DFT results

Cd2Zn3O5 (Cm), Cl substituting for O (site 2 of 5), 1 in 15 by WC (remark: doubtful: it includes the strain energy of another functional's geometry) -> substitution energy 1.24 eV
tetragonal Al$_{3}$As$_{2}$Sb (I-4m2), neutral Al-on-Sb antisite ($\mathrm{Al_{Sb}}$), 30-atom cell, chemical potentials of the pure elements by r²SCAN -> formation energy 2.66 eV
orthorhombic Mo$_{2}$AsP(0 1 0) surface (Pmc2$_{1}$), film 19.2 angstroms in thickness by PBE -> density of states within about 0.2 eV of the Fermi level 0.647 states/eV per atom
monoclinic MoSSe (Cm), two-dimensional (2D) nanosheet, 1 monolayer by r2SCAN+D3(BJ) -> cleavage energy 0.43 J/m²
cubic Al$_{3}$InN$_{4}$ (P-43m), neutral Al vacancy ($\mathrm{V_{Al}}$), 32-atom supercell by PBEsol -> net spin moment of the cell 3 μB, largest spin moment on one atom 0.214 μB
Ti2HfCN2 (P-3m1), W substituting for Ti, 1 in 8 by PBE -> density of states within about 0.4 eV of the Fermi level 0.312 states/eV per atom
hexagonal HfZr (P-6m2), neutral Hf-on-Zr antisite ($\mathrm{Hf_{Zr}}$), 36-atom simulation cell, Hf-rich chemical potentials by optB88-vdW (remark: doubtful: it includes the strain energy of another functional's geometry) -> formation energy -0.07 eV
rhombohedral CoAg(11-20) surface (R-3m), film 6.7 angstroms in thickness by PBE -> density of states within about 0.2 eV of the Fermi level 1.035 states/eV per atom, spin polarisation near the Fermi level -70.37 %, largest spin moment on one atom 1.909 μB
Ti4N4Cl3Br (Fmm2), sheet, 2 layers by PBE0 -> computed band gap 2.13 eV
tetragonal InGa$_{4}$N$_{5}$ (I-4), P substituting for N ($\mathrm{P_{N}}$) (next to 4 Ga), 1 of 15 replaced by HSE06@PBE -> computed widest gap near the Fermi level 1.917 eV, computed gap between filled and empty levels 1.917 eV [experiment: InGa4N5 (alloy, P63mc): band gap = 2.58 eV (film, 51 nm, band-edge photoluminescence peak)]
monoclinic ZnCdS$_{2}$ (Cm) by PET-OMat-S (machine-learned potential) -> formation energy -0.72 eV per atom
tetragonal FeCu(1 1 0) surface (P4/mmm), film 3.5 angstroms in thickness by PBEsol -> mean distance to the nearest neighbour 2.390 Å, distance between the film's outermost nuclei 1.711 Å, shortest distance between two atoms 2.339 Å
cubic W (Im-3m), neutral interstitial H atom ($\mathrm{H_{i}}$), 32-atom cell, chemical potentials of the pure elements by PBEsol -> formation energy 0.78 eV
β-CuAlO$_{2}$(1 0 0) surface, film 5.2 angstroms in thickness by PBEsol -> electron affinity 3.76 eV
L10 NiPt (P4/mmm) by SevenNet-0 (machine-learned potential) (remark: doubtful: the cell and its end members may not have kept one structure) -> energy of mixing from Ni and Pt in the Fm-3m structure -107.2 meV/atom
hexagonal NbC(10-10) surface (P6$_{3}$/mmc), film 6.4 angstroms in thickness by LDA (remark: doubtful: it includes the strain energy of another functional's geometry) -> surface energy 2.41 J/m² [experiment: NbC (Fm-3m): mean surface energy = 2.35 J/m²]
tetragonal Zr$_{2}$As$_{3}$Se (P4mm), Br substituting for Se ($\mathrm{Br_{Se}}$), 1 of 4 replaced by r2SCAN+rVV10 (remark: doubtful: it includes the strain energy of another functional's geometry) -> substitution energy 0.75 eV
zinc-blende AlN(1 1 0) surface, film 12.4 angstroms in thickness by BLYP -> electron affinity 2.38 eV [experiment: AlN (phase not stated): electron affinity = 1.9 eV (clean surface, approximate)]
rhombohedral Al$_{5}$P$_{3}$As$_{2}$ (R3m), Sb substituting for As ($\mathrm{Sb_{As}}$) (site 1 of 2), 1 of 6 replaced by MACE-MPA-0 (machine-learned potential) -> substitution energy 0.99 eV
monoclinic GeSi$_{2}$ (C2/m), neutral Si vacancy ($\mathrm{V_{Si}}$) (next to 2 Ge and 2 Si), in-plane biaxial strain of -3%, (001) orientation (pseudocubic {311}), 36-atom simulation cell, Ge-rich growth conditions by PBEsol -> formation energy 2.28 eV
NiSi (Pmmn), (010) surface, 14.7 Å film by LDA (remark: doubtful: it includes the strain energy of another functional's geometry) -> surface energy 1.99 J/m²
rhombohedral Mg$_{2}$SnGeO$_{6}$ (R3), Al substituting for Ge ($\mathrm{Al_{Ge}}$), 1 of 4 replaced by PBE -> net spin moment of the cell 0.999 μB, largest spin moment on one atom 0.092 μB
hexagonal ScAl$_{2}$P$_{3}$(11-20) surface (P-6m2), film 7.2 angstroms in thickness by PBEsol -> density of states within about 0.2 eV of the Fermi level 0.301 states/eV per atom
Pb3Sn2S5 (C2/m), neutral Pb vacancy (site 2 of 2), 30-atom cell, from the pure elements by PET-OMAD-S (machine-learned potential) -> formation energy 1.13 eV
Pt4SSe7 (Pm), As substituting for Se (site 5 of 5), 7.14% As by LDA -> density of states within about 0.4 eV of the Fermi level 0.240 states/eV per atom
CdZn$_{3}$S$_{4}$, (11-20) slab, film thickness ~8 Å, plane indexed on the ordered lattice by PBE+D3 -> ionization potential 6.20 eV
rhombohedral VSiC$_{2}$ (R3m), In substituting for vanadium ($\mathrm{In_{V}}$), 1 of 7 replaced by PBEsol -> lattice constant a 3.109 Å, lattice constant c 15.99 Å, mean distance from the doped site to its 4 nearest neighbours 2.193 Å, change in volume per atom 2.461 %
Cd3HgZnTe5 (P1) by PBEsol -> mean electron effective mass 0.04 electron masses
monoclinic Cd$_{6}$SSe$_{5}$ (Cm), neutral Cd vacancy ($\mathrm{V_{Cd}}$) (site 2 of 6), 24-atom cell, chemical potentials of the pure elements by r2SCAN+D3(BJ) (remark: doubtful: it includes the strain energy of another functional's geometry) -> formation energy 4.13 eV
2H-AgCoO$_{2}$(11-20) surface, film 7.1 angstroms in thickness by r²SCAN -> electron affinity 4.48 eV
V2AlC MAX phase (P63/mmc), B substituting for C, 1 in 8 by r²SCAN -> lattice constant a 2.891 Å, lattice constant c 13.14 Å, mean distance from the doped site to its 6 nearest neighbours 2.046 Å, change in volume per atom 0.584 %
trigonal Pd$_{2}$AuSn$_{2}$(11-20) surface (P3m1), film 4.4 angstroms in thickness by PBEsol -> mean distance to the nearest neighbour 2.719 Å, distance between the film's outermost nuclei 2.555 Å, shortest distance between two atoms 2.694 Å